Ag2BeGeO4 (I-4) by DFT-r2SCAN → lattice contribution to the thermal conductivity along a at room temperature (Boltzmann transport, r2SCAN functional) 1.94 W/m·K, κph(300 K) parallel to b from the Peierls–Boltzmann equation at the r²SCAN level 1.94 W/m·K, phonon thermal conductivity along the c axis at room temperature from r2SCAN Boltzmann transport calculations 1.25 W/m·K, phonon MFP at 50% of cumulative κL at room temperature from the Boltzmann transport equation with r2SCAN 3.8 nm, lattice contribution to the thermal conductivity at room temperature (directional average, single isotope per element, r2SCAN + BTE) 1.71 W/m·K, proportion of heat-carrying phonon scattering due to four-phonon interactions in an r2SCAN BTE calculation at room temperature 32.6 %
CrTaO4 (I41md) by DFT-r2SCAN (remark: without scattering by spins) → lattice contribution to the thermal conductivity along a at room temperature (Boltzmann transport, r2SCAN functional) 14.69 W/m·K, κph(300 K) parallel to b from the Peierls–Boltzmann equation at the r²SCAN level 14.69 W/m·K, phonon thermal conductivity along the c axis at room temperature from r2SCAN Boltzmann transport calculations 16.88 W/m·K, lattice contribution to the thermal conductivity at room temperature (directional average, single isotope per element, r2SCAN + BTE) 15.46 W/m·K, highest directional κL at room temperature (r2SCAN) 16.88 W/m·K
chalcopyrite ZnSiAs2 (I-42d) by r2SCAN+rVV10 → lattice contribution to the thermal conductivity along a at room temperature (Boltzmann transport, r2SCAN functional) 23.54 W/m·K, κph(300 K) parallel to b from the Peierls–Boltzmann equation at the r²SCAN level 23.54 W/m·K, phonon thermal conductivity along the c axis at room temperature from r2SCAN Boltzmann transport calculations 21.21 W/m·K, phonon MFP at 50% of cumulative κL at room temperature from the Boltzmann transport equation with r2SCAN 267.6 nm, lattice contribution to the thermal conductivity at room temperature (directional average, single isotope per element, r2SCAN + BTE) 23.70 W/m·K, proportion of heat-carrying phonon scattering due to four-phonon interactions in an r2SCAN BTE calculation at room temperature 10.0 % [experiment: thermal conductivity = 14 W/(m K) (300 K), thermal conductivity = 0.14 W/(cm K) (300 K)]
SrMg2As2 (P-3m1) by DFT-r2SCAN → lattice contribution to the thermal conductivity along a at room temperature (Boltzmann transport, r2SCAN functional) 8.30 W/m·K, κph(300 K) parallel to b from the Peierls–Boltzmann equation at the r²SCAN level 8.30 W/m·K, phonon thermal conductivity along the c axis at room temperature from r2SCAN Boltzmann transport calculations 7.65 W/m·K, phonon MFP at 50% of cumulative κL at room temperature from the Boltzmann transport equation with r2SCAN 37.5 nm, lattice contribution to the thermal conductivity at room temperature (directional average, single isotope per element, r2SCAN + BTE) 8.18 W/m·K, 4ph share of heat-carrying phonon scattering at room temperature in r2SCAN 8.1 %
Ga2SiTe (I-42d) by r2SCAN+rVV10 → lattice contribution to the thermal conductivity along a at room temperature (Boltzmann transport, r2SCAN functional) 12.75 W/m·K, κph(300 K) parallel to b from the Peierls–Boltzmann equation at the r²SCAN level 12.75 W/m·K, phonon thermal conductivity along the c axis at room temperature from r2SCAN Boltzmann transport calculations 11.13 W/m·K, phonon MFP at 50% of cumulative κL at room temperature from the Boltzmann transport equation with r2SCAN 164.6 nm, lattice contribution to the thermal conductivity at room temperature (directional average, single isotope per element, r2SCAN + BTE) 12.60 W/m·K, proportion of heat-carrying phonon scattering due to four-phonon interactions in an r2SCAN BTE calculation at room temperature 10.0 %
BaCdSbF (P4/nmm) by DFT-r2SCAN → lattice contribution to the thermal conductivity along a at room temperature (Boltzmann transport, r2SCAN functional) 2.46 W/m·K, κph(300 K) parallel to b from the Peierls–Boltzmann equation at the r²SCAN level 2.46 W/m·K, phonon thermal conductivity along the c axis at room temperature from r2SCAN Boltzmann transport calculations 1.52 W/m·K, phonon MFP at 50% of cumulative κL at room temperature from the Boltzmann transport equation with r2SCAN 28.8 nm, lattice contribution to the thermal conductivity at room temperature (directional average, single isotope per element, r2SCAN + BTE) 2.15 W/m·K, proportion of heat-carrying phonon scattering due to four-phonon interactions in an r2SCAN BTE calculation at room temperature 9.0 %
Zn2Sn2SbP3 (C2) by r2SCAN+rVV10 → lattice contribution to the thermal conductivity along a at room temperature (Boltzmann transport, r2SCAN functional) 17.92 W/m·K, κph(300 K) parallel to b from the Peierls–Boltzmann equation at the r²SCAN level 17.60 W/m·K, phonon thermal conductivity along the c axis at room temperature from r2SCAN Boltzmann transport calculations 20.07 W/m·K, phonon MFP at 50% of cumulative κL at room temperature from the Boltzmann transport equation with r2SCAN 231.9 nm, lattice contribution to the thermal conductivity at room temperature (directional average, single isotope per element, r2SCAN + BTE) 19.84 W/m·K, proportion of heat-carrying phonon scattering due to four-phonon interactions in an r2SCAN BTE calculation at room temperature 14.0 %
sulvanite Cu3NbSe4 (P-43m) by r2SCAN+rVV10 → lattice contribution to the thermal conductivity along a at room temperature (Boltzmann transport, r2SCAN functional) 6.07 W/m·K, κph(300 K) parallel to b from the Peierls–Boltzmann equation at the r²SCAN level 6.07 W/m·K, phonon thermal conductivity along the c axis at room temperature from r2SCAN Boltzmann transport calculations 6.07 W/m·K, phonon MFP at 50% of cumulative κL at room temperature from the Boltzmann transport equation with r2SCAN 136.3 nm, lattice contribution to the thermal conductivity at room temperature (directional average, single isotope per element, r2SCAN + BTE) 6.16 W/m·K, proportion of heat-carrying phonon scattering due to four-phonon interactions in an r2SCAN BTE calculation at room temperature 10.5 %
ordered AgIn0.5Al0.5O2 (P-3m1) by DFT-r2SCAN → lattice contribution to the thermal conductivity along a at room temperature (Boltzmann transport, r2SCAN functional) 14.15 W/m·K, κph(300 K) parallel to b from the Peierls–Boltzmann equation at the r²SCAN level 14.15 W/m·K, phonon thermal conductivity along the c axis at room temperature from r2SCAN Boltzmann transport calculations 18.05 W/m·K, phonon MFP at 50% of cumulative κL at room temperature from the Boltzmann transport equation with r2SCAN 39.8 nm, lattice contribution to the thermal conductivity at room temperature (directional average, single isotope per element, r2SCAN + BTE) 15.58 W/m·K, proportion of heat-carrying phonon scattering due to four-phonon interactions in an r2SCAN BTE calculation at room temperature 13.0 %
NdZnAsO (P4/nmm) by DFT-r2SCAN → lattice contribution to the thermal conductivity along a at room temperature (Boltzmann transport, r2SCAN functional) 7.79 W/m·K, κph(300 K) parallel to b from the Peierls–Boltzmann equation at the r²SCAN level 7.79 W/m·K, phonon thermal conductivity along the c axis at room temperature from r2SCAN Boltzmann transport calculations 2.96 W/m·K, phonon MFP at 50% of cumulative κL at room temperature from the Boltzmann transport equation with r2SCAN 18.6 nm, lattice contribution to the thermal conductivity at room temperature (directional average, single isotope per element, r2SCAN + BTE) 6.26 W/m·K, proportion of heat-carrying phonon scattering due to four-phonon interactions in an r2SCAN BTE calculation at room temperature 8.0 %
Na4Sr2MgSi2N6 (C2/m) by DFT-r2SCAN → lattice contribution to the thermal conductivity along a at room temperature (Boltzmann transport, r2SCAN functional) 4.50 W/m·K, κph(300 K) parallel to b from the Peierls–Boltzmann equation at the r²SCAN level 3.67 W/m·K, phonon thermal conductivity along the c axis at room temperature from r2SCAN Boltzmann transport calculations 4.81 W/m·K, phonon MFP at 50% of cumulative κL at room temperature from the Boltzmann transport equation with r2SCAN 33.1 nm, lattice contribution to the thermal conductivity at room temperature (directional average, single isotope per element, r2SCAN + BTE) 4.60 W/m·K, proportion of heat-carrying phonon scattering due to four-phonon interactions in an r2SCAN BTE calculation at room temperature 11.0 %
hexagonal InGaO3 (P63/mmc) by DFT-r2SCAN → lattice contribution to the thermal conductivity along a at room temperature (Boltzmann transport, r2SCAN functional) 24.00 W/m·K, κph(300 K) parallel to b from the Peierls–Boltzmann equation at the r²SCAN level 24.00 W/m·K, phonon thermal conductivity along the c axis at room temperature from r2SCAN Boltzmann transport calculations 21.97 W/m·K, phonon MFP at 50% of cumulative κL at room temperature from the Boltzmann transport equation with r2SCAN 108.2 nm, lattice contribution to the thermal conductivity at room temperature (directional average, single isotope per element, r2SCAN + BTE) 23.43 W/m·K, proportion of heat-carrying phonon scattering due to four-phonon interactions in an r2SCAN BTE calculation at room temperature 4.0 %
orthorhombic MgSiO3 perovskite by DFT-r2SCAN → lattice contribution to the thermal conductivity along a at room temperature (Boltzmann transport, r2SCAN functional) 15.04 W/m·K, κph(300 K) parallel to b from the Peierls–Boltzmann equation at the r²SCAN level 16.04 W/m·K, phonon thermal conductivity along the c axis at room temperature from r2SCAN Boltzmann transport calculations 16.19 W/m·K, phonon MFP at 50% of cumulative κL at room temperature from the Boltzmann transport equation with r2SCAN 50.8 nm, lattice contribution to the thermal conductivity at room temperature (directional average, single isotope per element, r2SCAN + BTE) 16.03 W/m·K, proportion of heat-carrying phonon scattering due to four-phonon interactions in an r2SCAN BTE calculation at room temperature 7.2 % [experiment: thermal conductivity = 5.1 W/(m K) (perovskite, 300 K, dense body), thermal conductivity = 5.1 W/(m K) (polycrystal, 295 K)]
scheelite-type YVO4 by DFT-r2SCAN → lattice contribution to the thermal conductivity along a at room temperature (Boltzmann transport, r2SCAN functional) 8.00 W/m·K, κph(300 K) parallel to b from the Peierls–Boltzmann equation at the r²SCAN level 8.00 W/m·K, phonon thermal conductivity along the c axis at room temperature from r2SCAN Boltzmann transport calculations 6.43 W/m·K, phonon MFP at 50% of cumulative κL at room temperature from the Boltzmann transport equation with r2SCAN 24.6 nm, lattice contribution to the thermal conductivity at room temperature (directional average, single isotope per element, r2SCAN + BTE) 7.48 W/m·K, proportion of heat-carrying phonon scattering due to four-phonon interactions in an r2SCAN BTE calculation at room temperature 3.2 % [experiment: YVO4 (I41/amd): thermal conductivity = 8.9 W/(m K) (in the basal plane, 295 K, quasi-one-dimensional flash method), thermal conductivity = 12.1 W/(m K) (along c, 295 K, quasi-one-dimensional flash method)]
LaOBr (P4/nmm) by DFT-r2SCAN → lattice contribution to the thermal conductivity along a at room temperature (Boltzmann transport, r2SCAN functional) 6.62 W/m·K, κph(300 K) parallel to b from the Peierls–Boltzmann equation at the r²SCAN level 6.62 W/m·K, phonon thermal conductivity along the c axis at room temperature from r2SCAN Boltzmann transport calculations 1.81 W/m·K, phonon MFP at 50% of cumulative κL at room temperature from the Boltzmann transport equation with r2SCAN 20.1 nm, lattice contribution to the thermal conductivity at room temperature (directional average, single isotope per element, r2SCAN + BTE) 5.04 W/m·K, 4ph share of heat-carrying phonon scattering at room temperature in r2SCAN 9.6 %
Ba3(BO3)P (P63/mmc) by r2SCAN+rVV10 → lattice contribution to the thermal conductivity along a at room temperature (Boltzmann transport, r2SCAN functional) 2.15 W/m·K, κph(300 K) parallel to b from the Peierls–Boltzmann equation at the r²SCAN level 2.15 W/m·K, phonon thermal conductivity along the c axis at room temperature from r2SCAN Boltzmann transport calculations 1.71 W/m·K, phonon MFP at 50% of cumulative κL at room temperature from the Boltzmann transport equation with r2SCAN 30.6 nm, lattice contribution to the thermal conductivity at room temperature (directional average, single isotope per element, r2SCAN + BTE) 2.06 W/m·K, proportion of heat-carrying phonon scattering due to four-phonon interactions in an r2SCAN BTE calculation at room temperature 9.4 %
CaBiO3 (R3) by DFT-r2SCAN → lattice contribution to the thermal conductivity along a at room temperature (Boltzmann transport, r2SCAN functional) 3.81 W/m·K, κph(300 K) parallel to b from the Peierls–Boltzmann equation at the r²SCAN level 3.81 W/m·K, phonon thermal conductivity along the c axis at room temperature from r2SCAN Boltzmann transport calculations 3.30 W/m·K, phonon MFP at 50% of cumulative κL at room temperature from the Boltzmann transport equation with r2SCAN 53.7 nm, lattice contribution to the thermal conductivity at room temperature (directional average, single isotope per element, r2SCAN + BTE) 3.64 W/m·K, proportion of heat-carrying phonon scattering due to four-phonon interactions in an r2SCAN BTE calculation at room temperature 6.9 %
AlSb (F-43m) by DFT-r2SCAN → lattice contribution to the thermal conductivity along a at room temperature (Boltzmann transport, r2SCAN functional) 61.50 W/m·K, κph(300 K) parallel to b from the Peierls–Boltzmann equation at the r²SCAN level 61.50 W/m·K, phonon thermal conductivity along the c axis at room temperature from r2SCAN Boltzmann transport calculations 61.50 W/m·K, phonon MFP at 50% of cumulative κL at room temperature from the Boltzmann transport equation with r2SCAN 343.2 nm, lattice contribution to the thermal conductivity at room temperature (directional average, single isotope per element, r2SCAN + BTE) 65.04 W/m·K, proportion of heat-carrying phonon scattering due to four-phonon interactions in an r2SCAN BTE calculation at room temperature 23.7 % [experiment: thermal conductivity = 0.56 W/(cm K), thermal conductivity = 60 W/(m K) (sphalerite, 300 K)]
2H-SnS2 (P-3m1) by r2SCAN+rVV10 → lattice contribution to the thermal conductivity along a at room temperature (Boltzmann transport, r2SCAN functional) 16.15 W/m·K, κph(300 K) parallel to b from the Peierls–Boltzmann equation at the r²SCAN level 16.15 W/m·K, phonon thermal conductivity along the c axis at room temperature from r2SCAN Boltzmann transport calculations 2.32 W/m·K, phonon MFP at 50% of cumulative κL at room temperature from the Boltzmann transport equation with r2SCAN 65.0 nm, lattice contribution to the thermal conductivity at room temperature (directional average, single isotope per element, r2SCAN + BTE) 11.76 W/m·K, proportion of heat-carrying phonon scattering due to four-phonon interactions in an r2SCAN BTE calculation at room temperature 4.0 % [experiment: SnS2 (P-3m1): thermal conductivity = 3.45 W/(m K) (nanostructure, 16 nm, in the basal plane, 295 K, microfabricated thermoelectric measurement platform)]
orthorhombic SiAs2 (Pbam) by r2SCAN+rVV10 → lattice contribution to the thermal conductivity along a at room temperature (Boltzmann transport, r2SCAN functional) 5.44 W/m·K, κph(300 K) parallel to b from the Peierls–Boltzmann equation at the r²SCAN level 1.78 W/m·K, phonon thermal conductivity along the c axis at room temperature from r2SCAN Boltzmann transport calculations 42.80 W/m·K, phonon MFP at 50% of cumulative κL at room temperature from the Boltzmann transport equation with r2SCAN 87.5 nm, lattice contribution to the thermal conductivity at room temperature (directional average, single isotope per element, r2SCAN + BTE) 16.87 W/m·K, proportion of heat-carrying phonon scattering due to four-phonon interactions in an r2SCAN BTE calculation at room temperature 7.2 %
Ba2Cu2ThTe5 (C2/m) by r2SCAN+rVV10 → lattice contribution to the thermal conductivity along a at room temperature (Boltzmann transport, r2SCAN functional) 1.15 W/m·K, κph(300 K) parallel to b from the Peierls–Boltzmann equation at the r²SCAN level 2.06 W/m·K, phonon thermal conductivity along the c axis at room temperature from r2SCAN Boltzmann transport calculations 1.03 W/m·K, phonon MFP at 50% of cumulative κL at room temperature from the Boltzmann transport equation with r2SCAN 23.1 nm, lattice contribution to the thermal conductivity at room temperature (directional average, single isotope per element, r2SCAN + BTE) 1.42 W/m·K, proportion of heat-carrying phonon scattering due to four-phonon interactions in an r2SCAN BTE calculation at room temperature 8.8 %
CdAlBiTe (R3m) by DFT-r2SCAN → lattice contribution to the thermal conductivity along a at room temperature (Boltzmann transport, r2SCAN functional) 7.04 W/m·K, κph(300 K) parallel to b from the Peierls–Boltzmann equation at the r²SCAN level 7.04 W/m·K, phonon thermal conductivity along the c axis at room temperature from r2SCAN Boltzmann transport calculations 6.11 W/m·K, phonon MFP at 50% of cumulative κL at room temperature from the Boltzmann transport equation with r2SCAN 100.0 nm, lattice contribution to the thermal conductivity at room temperature (directional average, single isotope per element, r2SCAN + BTE) 6.82 W/m·K, proportion of heat-carrying phonon scattering due to four-phonon interactions in an r2SCAN BTE calculation at room temperature 24.0 %
LiCuIn2Se4 (I-4) by r2SCAN+rVV10 → lattice contribution to the thermal conductivity along a at room temperature (Boltzmann transport, r2SCAN functional) 5.56 W/m·K, κph(300 K) parallel to b from the Peierls–Boltzmann equation at the r²SCAN level 5.56 W/m·K, phonon thermal conductivity along the c axis at room temperature from r2SCAN Boltzmann transport calculations 5.96 W/m·K, phonon MFP at 50% of cumulative κL at room temperature from the Boltzmann transport equation with r2SCAN 116.6 nm, lattice contribution to the thermal conductivity at room temperature (directional average, single isotope per element, r2SCAN + BTE) 5.76 W/m·K, r2SCAN+rVV10 four-phonon scattering fraction for heat-carrying modes at room temperature 20.3 %
NaAgV2O4F4 (P2/c) by DFT-r2SCAN → lattice contribution to the thermal conductivity along a at room temperature (Boltzmann transport, r2SCAN functional) 1.06 W/m·K, κph(300 K) parallel to b from the Peierls–Boltzmann equation at the r²SCAN level 0.98 W/m·K, phonon thermal conductivity along the c axis at room temperature from r2SCAN Boltzmann transport calculations 2.47 W/m·K, phonon MFP at 50% of cumulative κL at room temperature from the Boltzmann transport equation with r2SCAN 5.6 nm, lattice contribution to the thermal conductivity at room temperature (directional average, single isotope per element, r2SCAN + BTE) 1.51 W/m·K, proportion of heat-carrying phonon scattering due to four-phonon interactions in an r2SCAN BTE calculation at room temperature 11.0 %